Simulation summary

* Eu2SiO4 in C2221: r2SCAN+rVV10 calculated band gap 0.2 eV [observed: Eu2SiO4 (P21/c): band gap 2.5 eV (295 K, optical absorption edge)]
* PbF4 in C2/c, monoclinic: DFT-PBE calculated band gap 2.6 eV
* BaCrSeS in P2_1/m, monoclinic: DFT-PBE calculated band gap 0.8 eV
* CaHf(PO4)2 in C2/m: DFT-HSE06 calculated band gap 6.2 eV
* Rb2PaTaSe6 in P6_3mc, hexagonal: DFT-PBEsol calculated band gap 0.0 eV
* L21 ScAg2In: DFT-r2SCAN calculated band gap 0.0 eV
* RbAuUNTe in P4/nmm, tetragonal: DFT-r2SCAN calculated band gap 0.0 eV
* Ba2Eu(BO3)2 in C2/m, monoclinic: DFT-r2SCAN calculated band gap 0.0 eV